We ran optB86b-vdW on trigonal Pt<sub>2</sub>ZrS<sub>3</sub>Se<sub>3</sub> in P3m1 and found that its density of states within about 0.2 eV of the Fermi energy is 0.083 states/eV per atom.
We ran DFT (PBEsol) on orthorhombic Cu<sub>2</sub>PdTi in Pmmn and found that its Debye temperature from elastic wave velocities is 359.8 K.
When cubic V<sub>3</sub>ZrC<sub>4</sub> in Pm-3m is calculated with DFT (PBEsol), the average volume per atom is 9.8 Å³/atom.
We ran HSE06+D3 on rhombohedral GaSF in R3m (P = 6 GPa) and found that its theoretical band-gap energy is 4.90 eV.
We ran rev-vdW-DF2 on Ti3TaNb2W3Al3 in Cmm2 (remark: doubtful: it includes the strain energy of another functional's geometry) and found that its formation energy referenced to the P4mm phases of TiNbWAl and TiTaWAl is 0.597 meV/atom.
When monoclinic Ag<sub>2</sub>Pd<sub>5</sub>Ni in P2/m is calculated with r2SCAN meta-GGA, the total magnetic moment per atom is 0.26 μB/atom.
When Li2MgCdAs2 in P-4m2 is calculated with DFT (PBEsol), the C13 is 29.23 GPa, the C33 is 92.08 GPa, the C44 is 36.30 GPa, the polycrystalline Poisson's ratio ν (Hill average) is 0.222, the polycrystalline longitudinal sound velocity is 4.804 km/s and the polycrystalline shear wave velocity is 2.872 km/s.
When RbIn2TlSe4 in P-6m2 (-2% biaxial strain in the (10-10) plane) is calculated with DFT (PBEsol) (remark: doubtful), the direction-averaged optical dielectric constant is 9.777 and the static refractive index n(0) averaged over directions is 3.127.
When tetragonal B<sub>2</sub>AsN in P-4m2 (P = 2 GPa) is calculated with GFN1-xTB (tight binding), the average volume per atom is 9.5 Å³/atom.
When FeIrSi2 in P4/mmm is calculated with MACE-MPA-0 (machine-learned potential) (remark: doubtful: it relaxed to a cell whose proportions differ from the given one's by over 8%), the G<sub>H</sub> is 55.43 GPa, the Hill Young's modulus E<sub>H</sub> is 156.6 GPa, the C11 is 398.9 GPa, the C12 is 247.9 GPa, the C13 is 272.2 GPa and the C33 is 325.2 GPa.
When tetragonal RhPdSc<sub>2</sub> in P4/mmm is calculated with r2SCAN meta-GGA, the density of states within about 0.2 eV of the Fermi energy is 0.504 states/eV per atom, the average v<sub>F</sub> is 5.724 10⁵ m/s, the directionally averaged bare plasma frequency is 5.478 eV, the in-plane Drude plasma frequency is 4.738 eV, the intraband plasma frequency ω<sub>p</sub> (E ∥ c) is 6.717 eV and the orientationally averaged ρλ figure of merit is 11.07 10⁻¹⁶ Ω m².
When Cs4ZnP2 in R-3m (+0.8% biaxial strain in the (0001) plane) is calculated with SevenNet-l3i5+D3(BJ) (machine-learned potential), the energy relative to the unstrained structure is 0.437 meV/atom and the average in-plane stress (tensile positive) is 0.194 GPa.
We ran r2SCAN meta-GGA on tetragonal AlIr<sub>2</sub>HfY in I-4m2 and found that its ΔE<sub>f</sub> is -0.95 eV per atom.
We ran r2SCAN+D4 on rhombohedral InBi<sub>3</sub>S<sub>6</sub> in R3m (biaxial ε<sub>∥</sub> = +1.5%, (0001) plane) and found that its theoretical smallest valence-to-conduction band gap at the same k-point is 1.078 eV.
When cubic GaCoZnSc in F-43m is calculated with PBEsol+SOC, the density of states within about 0.2 eV of the Fermi energy is 0.723 states/eV per atom.
We ran HSE06 hybrid DFT on IrPt2Al2 in P-3m1 and found that its ΔE<sub>f</sub> is -0.95 eV per atom.
When fluorite-type SrCl<sub>2</sub> in Fm-3m (-4.5% biaxial (001) strain at constant perpendicular cell length) is calculated with optB88-vdW, the theoretical band-gap energy is 5.22 eV. Experimentally, unstrained SrCl2 (Fm-3m) has a band gap of 7.5 eV (Cl K and L2).
We ran HSE06 hybrid DFT on monoclinic RhTeS<sub>2</sub> in C2/m and found that its theoretical band-gap energy is 0.00 eV.
We ran PET-OMat-S (machine-learned potential) on orthorhombic Al<sub>4</sub>Cu<sub>2</sub>Ag in Cmmm and found that its bulk modulus B<sub>0</sub> is 94 GPa.
We ran DFT (PBEsol) on Cu4ZrS4 in I-42m and found that its ΔE<sub>f</sub> is -0.62 eV per atom.
We ran PET-OMAD-S (machine-learned potential) on HfZrGe2O8 in I-4 and found that its polycrystalline shear wave velocity is 3.552 km/s and its Debye temperature from elastic wave velocities is 544.1 K.
We ran r2SCAN meta-GGA on tetragonal Pd<sub>4</sub>PtNiMg<sub>6</sub> in I4/mmm (uniaxial strain ε = +0.8% along [001]) (remark: without LO-TO splitting) and found that its maximum zone-center phonon frequency (no LO-TO splitting) is 329 1/cm.
We ran r2SCAN+rVV10 on tetragonal Zn<sub>2</sub>Pt<sub>4</sub>La in I4/mmm and found that its ΔE<sub>f</sub> is -0.70 eV per atom.
We ran r2SCAN+D3(BJ) on rhombohedral SnCu<sub>2</sub>Cl<sub>6</sub> in R3 (biaxial ε<sub>∥</sub> = +1.5%, (0001) plane) and found that its a is 6.450 Å, its unit-cell parameter c is 17.53 Å, its density ρ is 3.616 g/cm³, its average nearest-neighbor distance is 2.260 Å, its distance from chlorine to the closest atom in its first coordination shell is 2.227 Å and its longest Cl–neighbour distance in the first coordination sphere is 2.236 Å.